| Formula | Space group | Case | Theory | Remark | Result | expt. |
|---|---|---|---|---|---|---|
| SrAl4O6 | P-31c | - | DFT (r2SCAN) | - | net moment 0.00 μB per atom | - |
| Mg2Zn16P6Se9 | F222 | - | DFT (r2SCAN) | - | electronic permittivity by r2SCAN 7.74 | - |
| LiLaNi(11-20) | P-62m | no spin | DFT (r2SCAN) | - | surface energy 0.83 J/m² | - |
| Sr7Ag24CuF48 | Cmm2 | - | hybrid DFT (HSE06) | - | computed band gap 0.21 eV | - |
| NaAlC | P4/nmm | - | HSEsol | - | net moment 0.00 μB per atom | - |
| NbMo6S8 | P-1 | - | DFT (r2SCAN) | - | density 5.46 g/cm³; energy above competing phases 41 meV/atom; states at Fermi level 0.24 per eV per atom | - |
| NbO(AsO4) | P4/n | (001) face | r2SCAN+rVV10 | - | ionization potential 9.34 eV | - |
| CsHf8N10 | R3m | - | r2SCAN+rVV10 | - | shear modulus 55 GPa; Young's modulus 144 GPa | - |
| LuHf2ON3 | Cmcm | - | DFT (r2SCAN) | - | computed least direct gap 0.91 eV | - |
| orthorhombic Sb2Se3 | Pnma | - | r2SCAN+rVV10 | - | bulk modulus 26 GPa | bulk modulus = 30 GPa (powder, pressure-volume equation of state) |
| SnIrBr5 | P21 | - | hybrid DFT (HSE06) | - | computed least direct gap 2.96 eV | - |
| Li2Hf4Te9 | P321 | - | r2SCAN+rVV10 | - | density 7.15 g/cm³; cohesive energy 4.49 eV/atom | - |
| InGaTeO6 | P321 | (21-31) surface | DFT (r2SCAN) | may be polar | surface energy 1.63 J/m² | - |
| ZnBeSe2(120) | Pmn21 | - | DFT (r2SCAN) | - | surface energy 0.39 J/m² | - |
| CaLa2Sb2Te3(001) | P4/nmm | - | r2SCAN+rVV10 | - | surface energy 0.40 J/m² | - |
| Er3Ru2GaGe2(010) | Cmcm | - | DFT (r2SCAN) | - | adsorption energy of whole N2 in r2SCAN -1.62 eV | - |